orthorhombic NbRhNi₂ [Pmmn] / MACE-MPA-0 (machine-learned potential) / mean atomic volume: 13.3 A^3/atom
tetragonal Sr₂NiH₅ [I4mm] / MACE-MPA-0 (machine-learned potential) / E_form: -0.53 eV/atom
(1 1 0)-oriented tetragonal Ta₂VFe surface [P4/mmm], 8.7 Å film / DFT-PBEsol / work function φ: 4.61 eV
Cs2InCrI6 [Fm-3m], (110) surface, 8.3 Å film / DFT-HSE06 (remark: not the ground state) / net spin moment: 0.30 Bohr magnetons per atom
monoclinic Cu₂HfSe₃ [P2₁/m], free-standing 2D crystal, 2 layers / HSE06+D3(BJ) / ionization potential: 5.39 eV
tetragonal TaRu₃Ge₂ [P4/mmm] / DFT-HSE06 / calculated VBM–CBM gap: 0.00 eV
HfSn2GeO8 [Cm], neutral O vacancy (site 6 of 8), 36-atom cell / DFT-HSE06 / calculated widest band gap in the vicinity of the Fermi level: 2.188 eV / calculated electronic gap between occupied and empty levels: 2.188 eV
(0 1 0)-oriented monoclinic Ag₅SnSe₆ surface [C2/m], 17.3 Å film / DFT (LDA) / calculated VBM–CBM gap: 0.00 eV
FeTi2O5 [Cmcm], (001) surface, 10.0 Å film / HISS / ionization potential: 6.00 eV
rhombohedral BiFeO₃ [R3c] / optB86b-vdW / largest local magnetic moment (spin contribution): 3.628 μB; vs experiment: ordered moment 3.75 μB (R3c, for Fe)
rhombohedral TlTaF₆ [R3̄], Zn incorporated on the Tl sublattice, 1 in 4 / DFT-r2SCAN / total magnetization of the cell: 1 μB / largest local magnetic moment (spin contribution): 0.420 μB
monoclinic Ag₂CuIn₄ [C2/m] / DFT-r2SCAN / mean atomic volume: 21.1 A^3/atom
(0 1 0)-oriented monoclinic Co₂P₂O₇ surface [P2₁/c], 4.8 Å film / PBEsol+DMFT (remark: not the ground state) / maximum long-time d-shell magnetic moment in the paramagnetic phase: 2.929 μB / largest instantaneous d-shell magnetic moment: 2.942 μB
(0 1 0)-oriented orthorhombic Si₂GeSn surface [Fmm2], 9.7 Å film, hydrogen-capped / DFT-r2SCAN / surface energy referenced to the bulk and molecular H₂: 0.300 J m⁻²
tetragonal BaCrO₄ [I4₁/a], Mo incorporated on the Cr sublattice, 1 in 10 / optB88-vdW (remark: doubtful: it includes the strain energy of another functional's geometry) / substitution energy E_sub: -0.53 eV
(0 1 0)-oriented monoclinic LaO₂ surface [C2/m], 8.2 Å film / DFT (LDA) / calculated VBM–CBM gap: 2.54 eV
(101̄0)-oriented hexagonal UCuGa surface [P6₃/mmc], 4.0 Å film / DFT (LDA) / net spin moment: 0.89 Bohr magnetons per atom
YPd4Ga8 [C2/m], neutral Pd vacancy, 26-atom cell, from the pure elements / rMS-RPBEl (remark: doubtful: it includes the strain energy of another functional's geometry) / defect formation enthalpy ΔHf: 1.49 eV
1T-HfS2 [P-3m1], Au substituting for Hf, 1 in 9 / r2SCAN+rVV10 / calculated widest band gap in the vicinity of the Fermi level: 0.391 eV / calculated electronic gap between occupied and empty levels: 0.391 eV; vs experiment: undoped HfS2 (CdI2-type layered hexagonal, P-3m1): band gap 2.01 eV (single crystal, 300 K, optical absorption)
rhombohedral Ta₂W₃S₉Se [R3m], neutral missing W atom (site 3 of 3), 45-atom cell, from the pure elements / PET-OMat-S (machine-learned potential) (remark: doubtful: it includes the strain energy of another functional's geometry) / defect formation enthalpy ΔHf: 5.44 eV
TlCO2H [Pnna], (001) surface, 8.7 Å film / DFT-HSE06 / calculated VBM–CBM gap: 4.22 eV
orthorhombic KNaPdS₂ [Cmc2₁], neutral missing Pd atom, 50-atom cell, from the pure elements / r2SCAN+D3(BJ) / defect formation enthalpy ΔHf: 3.16 eV
monoclinic W₂SnS₄Se₂ [Cm], free-standing 2D crystal, 1 layer / r2SCAN+D3(BJ) (remark: doubtful) / conduction band minimum below the vacuum level: 5.13 eV
hexagonal Ba₅Ga₅Si [P6̄m2], Ge incorporated on the Si sublattice, 1 in 4 / DFT-r2SCAN (remark: doubtful) / D(E) averaged from about 0.4 eV below to about 0.4 eV above EF: 0.337 states/eV per atom